Calculated properties

La6NbNi [Imma]
functional: r²SCAN
calculated band gap: 0.00 eV

Cu$_2$HoO$_4$ [C2/c]
functional: HSE06
remark: 4f levels left out
calculated least direct gap: 1.88 eV

BaFe$_2$O$_4$ [R$\bar{3}$m]
functional: r²SCAN
largest atomic moment: 3.49 μB
magnetisation: 0.00 T
lead of parallel spins over the best other order: -466 meV per magnetic atom
measured: BaFe2O4 (gamma, stuffed tridymite, orthorhombic Cmc2_1, Cmc21): ordered moment = 3.74 μB (for Fe, 300 K, neutron powder diffraction)

B$_4$O$_9$Sc$_2$ [Pc], spin polarization neglected
functional: r²SCAN
density: 3.34 g/cm³
cohesive energy: 6.79 eV/atom